Calculated properties

Crystal	Space group	System	Functional	Remark	Result	expt.
Nb3In	Cmcm	-	PET-OMat-S (machine-learned potential)	-	volume 19.1 Å3/atom	Nb3In (Pm-3n): volume = 18.64 Å³/atom (diffraction)
Rh7Sn	Fm-3m	-	HSE12s	-	bulk modulus K 265 GPa	-
BaAg2Si2	I4/mmm	biaxially strained by +2% in the (110) plane	DFT-LDA	-	DOS within ~0.2 eV of E_F 0.351 states/eV per atom; E_strain 7.479 meV/atom; mean biaxial stress (tension positive) 2.895 GPa	-
MgLaCuP2	Cm	-	DFT-LDA	-	volume 19.8 Å3/atom	-
Lu2Ni2Al	Immm	-	SevenNet-l3i5 (machine-learned potential)	without LO-TO splitting	ω_max(Γ) 298 1/cm	-
Ba2CaCl6	P-62m	-	HSE06 hybrid DFT	-	theoretical VBM–CBM gap 5.48 eV	-
LuAuOSe	Cmme	-	r²SCAN+SOC	-	average electron effective mass 0.84 m0	-
cubic TiS2	Fd-3m	-0.75% biaxial strain in the (110) plane	DFT (PBEsol)	without LO-TO splitting	ω_max(Γ) 383 1/cm	-
In3AlSbAs3	Pm	-	DFT (PBEsol)	-	bulk modulus K 55 GPa	-
silver tetraiodozincate	P-42m	-	PET-MAD-S 1.6 (machine-learned potential)	without LO-TO splitting	ω_max(Γ) 178 1/cm	-
CdZn4S2Te3	R3m	biaxially strained by +0.8% in the (10-10) plane	WC	-	theoretical VBM–CBM gap 0.41 eV	-
Ga4NAs3	Amm2	-	r2SCAN meta-GGA	-	frequency of the lowest Γ-point optical mode (negative values denote imaginary frequencies) 59.70 1/cm	-
Pb5SnTe6	C2/m	biaxially strained by +1.5% in the (100) plane	HISS	-	theoretical E_g (direct) 0.953 eV; E_strain 3.102 meV/atom; mean biaxial stress (tension positive) 0.978 GPa	-
Cr2Mn	Cmcm	biaxially strained by +0.8% in the (010) plane	MEAM (force field)	-	frequency of the lowest Γ-point optical mode (negative values denote imaginary frequencies) 101.8 1/cm	-
Nb2Co2GaSb	I-42d	-	vdW-DF2	-	formation energy from the elements -0.29 eV per atom	-
Cs3NaAuI2Cl	Pm	-	AK13	-	average high-frequency dielectric constant 2.443; long-wavelength index of refraction (isotropic average) 1.563	-
SrCa2AgN	P4/mmm	-	r2SCAN meta-GGA	-	volume 24.8 Å3/atom	-
InAl2As3	Imm2	biaxially strained by -3.6% in the (001) plane	DFT (PBEsol)	without LO-TO splitting	ω_max(Γ) 371 1/cm	-
Ta3Nb2Mo	Cmmm	-	HSE06 hybrid DFT	-	theoretical VBM–CBM gap 0.00 eV	-
Zn3CoN	P4/mmm	+1% uniaxial strain along [001]	r2SCAN meta-GGA	-	magnetic moment per atom 0.18 Bohr magnetons per atom	-
ScInAl2N4	P-4m2	-	HSE06 hybrid DFT	-	theoretical VBM–CBM gap 3.08 eV	-
Hg2Tl4Cl3F	C222	-	r2SCAN meta-GGA	doubtful	average electron effective mass 0.34 m0	-
RhCu2Zn4	I4/mmm	on the lattice of RhPt2Zn4	r2SCAN meta-GGA	-	theoretical VBM–CBM gap 0.00 eV	-
MgCd2S2Se	Imm2	-	PET-MAD-S 1.6+D3(BJ) (machine-learned potential)	-	frequency of the lowest Γ-point optical mode (negative values denote imaginary frequencies) 47.75 1/cm	-
Co3Si	Pm-3m	biaxially strained by -0.75% in the (111) plane	r2SCAN meta-GGA	-	volume 10.8 Å3/atom	-
K5H4F	R-3m	-	HSE06 hybrid DFT	-	frequency of the lowest Γ-point optical mode (negative values denote imaginary frequencies) 49.77 1/cm	-
orthorhombic tantalum(V) nitride	-	biaxially strained by +1.5% in the (010) plane	MS2	-	theoretical VBM–CBM gap 1.17 eV	-
TiAgGa2	P4/mmm	-	HSE06 hybrid DFT	without LO-TO splitting	ω_max(Γ) 251 1/cm	-
CsZnAs	P4/nmm	-	DFT (PBEsol)	-	frequency of the lowest Γ-point optical mode (negative values denote imaginary frequencies) 49.86 1/cm	-
Mg2Pt6B	Fm-3m	-	DFT-LDA	-	DOS within ~0.2 eV of E_F 0.519 states/eV per atom	-
NaAlS2	I-42d	on the lattice of AgAlS2	r2SCAN meta-GGA	without LO-TO splitting	ω_max(Γ) 470 1/cm	-
Ag2MgSnS3Se	Cm	-	r2SCAN meta-GGA	-	crystal density 4.488 g/cm³; average nearest-neighbour interatomic distance 2.472 Å; lattice parameter a 8.146 Å; b-axis length 8.035 Å; c-axis lattice parameter 7.280 Å; conventional unit cell angle β 124.0 degrees	-